[GGA-PBEsol] Mn3Zn (space group I4/mmm): average nearest-neighbour interatomic distance = 2.540 Å, a-axis lattice constant = 3.665 Å, cell parameter along the c axis = 7.037 Å, average Zn-site bond length (12 nearest neighbors) = 2.557 Å
[GGA-PBE] Pb₂SnTiO₆ (space group I4/m), (100) biaxial strain, ε = +2%: mean atomic volume = 14 Å³ per atom
[GGA-PBE] LiC (space group P-6m2) (remark: doubtful: it includes the strain energy of another functional's geometry): ΔE relative to Immm = 1602 meV/atom
[revTPSS] W₂Si₃C₅ (space group P3m1) (remark: doubtful: it includes the strain energy of another functional's geometry): ΔHf = 0.2 eV per atom
[MACE-MPA-0 (machine-learned potential)] cubic spinel Ge₂SiN₄: mean atomic volume = 10 Å³ per atom
[PET-MAD-S 1.6 (machine-learned potential)] Cs2Na2PBr (space group P4mm): ΔHf = -1.0 eV per atom
[GGA-PBEsol] TaMo₂N₃ (space group P-6m2), uniaxial strain ε = +2% along [0001]: density of states within about 0.4 eV of the Fermi energy = 0.410 states/eV per atom, uniaxial normal stress (compression negative) = 13.53 GPa
[GGA-PBEsol] Zr2GeSiO8 (space group P3), +1.5% uniaxial strain along [11-20], other dimensions held: calculated direct gap Eg,dir = 4.708 eV
[GGA-PBEsol] ordered ScIn₀.₅Ga₀.₅O₃ (space group P-3m1), uniaxial strain ε = -1.5% along [11-20]: directionally averaged hole effective mass (harmonic mean) = 0.647 m0
[PET-OMat-S (machine-learned potential)] PdAg₂Sn (space group Fm-3m): ΔHf = -0.1 eV per atom
[SevenNet-l3i5 (machine-learned potential)] V2ZnAl (space group P4/mmm): bulk modulus = 164 GPa
[PET-OMat-S (machine-learned potential)] SnGe₄C (space group P3m1): lowest Γ-point phonon frequency excluding acoustic modes (imaginary reported as negative) = 41.97 1/cm
[GGA-PBE] Mn4Si3Sb5 (space group P-4m2): net spin moment = 0.7 μB per atom
[GGA-PBE] ZrPtS₂Se₂, freestanding sheet, biaxial in-plane strain ε = +1.6%: average nearest-neighbour interatomic distance = 2.484 Å, vertical height h between the lowest and highest atoms = 3.182 Å, d_min(Zr–first shell) = 2.467 Å, distance from Zr to its farthest first-shell neighbor = 2.866 Å
[GGA-PBEsol] TiMo₃Co₈ (space group P-4m2), (001) biaxial strain, ε = -1%: mean atomic volume = 12 Å³ per atom
[GGA-PBEsol] ordered K₀.₅Rb₀.₅AuO₂ (space group Amm2), -3% (001) biaxial strain, out-of-plane dimension fixed: energy relative to the unstrained structure = 14.57 meV/atom, mean biaxial stress (tension positive) = -3.663 GPa
[AM05+SOC] CaF2-type NiSi₂: density of states within about 0.2 eV of the Fermi energy = 0.301 states/eV per atom, mean Fermi velocity ⟨vF⟩ = 6.770 10⁵ m/s
[GGA-PBEsol] TaSbV₂O₁₀ (space group P4), (001) biaxial strain, ε = +1.6% (remark: doubtful): effective mass of electrons = 1.16 m0
[PW91] Cd₄PTe₂Br (space group Pmm2), uniaxial strain ε = +1.6% along [100]: effective mass of electrons = 0.07 m0
[GGA-PBEsol] ordered Si₂Ge₀.₅Sn₀.₅C (space group Pm), (100) biaxial strain, ε = +1.5%: mean atomic volume = 16 Å³ per atom
[RPBE] ordered Ta₀.₅Nb₀.₅C (space group P4/mmm): lowest Γ-point phonon frequency excluding acoustic modes (imaginary reported as negative) = 171.9 1/cm
[r²SCAN] B1 InN: bulk modulus = 186 GPa [measured: bulk modulus = 170 GPa (rocksalt)]
[GGA-PBEsol] ordered Hf₀.₅Zr₀.₅O₂ (space group P2₁/m), (001) biaxial strain, ε = +1.6%: energy relative to the unstrained structure = 4.633 meV/atom, mean biaxial stress (tension positive) = 4.427 GPa
[PET-MAD-S 1.6 (machine-learned potential)] TeMoO₆ (space group Pmm2): mean atomic volume = 14 Å³ per atom
[HSEsol] Nb2TiVSe8 (space group C2/m), +1.5% biaxial strain in the (001) plane: net spin moment = 0.2 μB per atom
[GGA-PBEsol] MoPtNi (space group Imm2), uniaxial strain ε = -2% along [001]: density of states within about 0.2 eV of the Fermi energy = 0.672 states/eV per atom, mean Fermi velocity ⟨vF⟩ = 4.344 10⁵ m/s, energy relative to the unstrained structure = 6.253 meV/atom, uniaxial normal stress (compression negative) = -7.382 GPa
[HSE] TiWO₅ (space group Pm): calculated energy band gap = 2.4 eV
[PBE+U] Eu₃CoSi₂Ge (space group C2/m): ΔHf = -0.5 eV per atom
[SevenNet-0 (machine-learned potential)] ordered Mg₀.₅Zn₀.₅S₀.₆₂₅Se₀.₃₇₅ (space group R3m), (0001) biaxial strain, ε = -3%: energy relative to the unstrained structure = 14.51 meV/atom, mean biaxial stress (tension positive) = -3.484 GPa
[PBE+D3(BJ)] WNbS3Te (space group P3m1): ΔHf = -0.8 eV per atom
[GGA-PBE] Bi₂FeAlO₆ (space group R3), uniaxial strain ε = -1.2% along [1-100] (remark: not the ground state): mean atomic volume = 12 Å³ per atom
[r2SCAN+D3(BJ)] ZnTe (space group F-43m): mean atomic volume = 28 Å³ per atom [measured: volume = 28.08 Å³/atom (diffraction)]